{"compound": "SnH6C2OSF2", "space_group": "P-1", "method": "r2SCAN+rVV10", "volume [Å³/atom]": 11.4, "experimental value": "volume = 11.90 Å³/atom (100 K, diffraction)"}
{"compound": "MgPd14Ag", "space_group": "Amm2", "method": "r²SCAN", "volume [Å³/atom]": 15.1}
{"compound": "Zr6MnP2", "space_group": "P-62m", "method": "r²SCAN", "volume [Å³/atom]": 19.0}
{"compound": "C28H16Cu2F8N2O10", "space_group": "P-1", "method": "r2SCAN+rVV10", "volume [Å³/atom]": 9.9}
{"compound": "Pr2Pt3Si5", "space_group": "Ibam", "method": "r²SCAN", "volume [Å³/atom]": 17.8}
{"compound": "La5Rh2Ge5", "space_group": "C2/m", "method": "r²SCAN", "volume [Å³/atom]": 24.9}
{"compound": "Li3Ni2OsO6", "space_group": "C2/m", "method": "r2SCAN+U", "volume [Å³/atom]": 9.2}
{"compound": "CaCo2BP", "space_group": "I4mm", "method": "r²SCAN", "volume [Å³/atom]": 13.4}
{"compound": "Sc3MgN", "space_group": "Cm", "method": "r²SCAN", "volume [Å³/atom]": 19.0}
{"compound": "BiIn2GaS6", "space_group": "C2/c", "method": "r2SCAN+rVV10", "volume [Å³/atom]": 25.0}
{"compound": "Tl2VF5", "space_group": "C2/c", "method": "r2SCAN+U", "volume [Å³/atom]": 16.9}
{"compound": "La6RhGe2", "space_group": "P-62m", "method": "r²SCAN", "volume [Å³/atom]": 28.7}
{"compound": "CsK2PuO5", "space_group": "Immm", "method": "r²SCAN", "volume [Å³/atom]": 19.0}
{"compound": "CeRhPO", "space_group": "P4/nmm", "method": "r²SCAN", "volume [Å³/atom]": 16.1}
{"compound": "BaCaAu2Sb2", "space_group": "P-3m1", "method": "r2SCAN+rVV10", "volume [Å³/atom]": 27.6}
{"compound": "KLaSnSe4", "space_group": "P21", "method": "r2SCAN+rVV10", "volume [Å³/atom]": 31.2}
{"compound": "RbSrBO3", "space_group": "P63/mmc", "method": "r²SCAN", "volume [Å³/atom]": 15.7}
{"compound": "Y2FeAlO6", "space_group": "P21/c", "method": "r2SCAN+U", "volume [Å³/atom]": 10.8}
{"compound": "Mn(CO3)(SO4)", "space_group": "P21/m", "method": "r2SCAN+U+rVV10", "volume [Å³/atom]": 11.8}
{"compound": "Ti4Fe7Ge6", "space_group": "Im-3m", "method": "r²SCAN", "volume [Å³/atom]": 13.7}
{"compound": "Ba3Rh2Zn4", "space_group": "C2/m", "method": "r²SCAN", "volume [Å³/atom]": 26.0}
{"compound": "MoRhPt2", "space_group": "I-4m2", "method": "r²SCAN", "volume [Å³/atom]": 14.8}
{"compound": "Ca2PbSe3", "space_group": "Immm", "method": "r2SCAN+rVV10", "volume [Å³/atom]": 27.0}
{"compound": "C3F4", "space_group": "Pbcn", "method": "r2SCAN+rVV10", "volume [Å³/atom]": 11.3, "experimental value": "C3F4 (P21/c): volume = 12.88 Å³/atom (100 K, diffraction)"}
{"compound": "Sc4CoZn3", "space_group": "P4/mmm", "method": "r²SCAN", "volume [Å³/atom]": 17.8}
{"compound": "Hf5PdZn4", "space_group": "P4/mmm", "method": "r²SCAN", "volume [Å³/atom]": 17.7}
{"compound": "Ba2CaSe3", "space_group": "P-3m1", "method": "r2SCAN+rVV10", "volume [Å³/atom]": 32.5}
{"compound": "Cs2Sn3Se7", "space_group": "C2/c", "method": "r2SCAN+rVV10", "volume [Å³/atom]": 44.7}
{"compound": "K3Eu(AsO4)2", "space_group": "P21/m", "method": "r²SCAN", "volume [Å³/atom]": 15.5}
{"compound": "Sr3CaI2Br6", "space_group": "C2/m", "method": "r2SCAN+rVV10", "volume [Å³/atom]": 38.5}
{"compound": "Ag2BrF2", "space_group": "Immm", "method": "r²SCAN", "volume [Å³/atom]": 20.0}
{"compound": "cesium nonachlorodibismuthate", "space_group": "P-3m1", "method": "r2SCAN+rVV10", "volume [Å³/atom]": 33.0}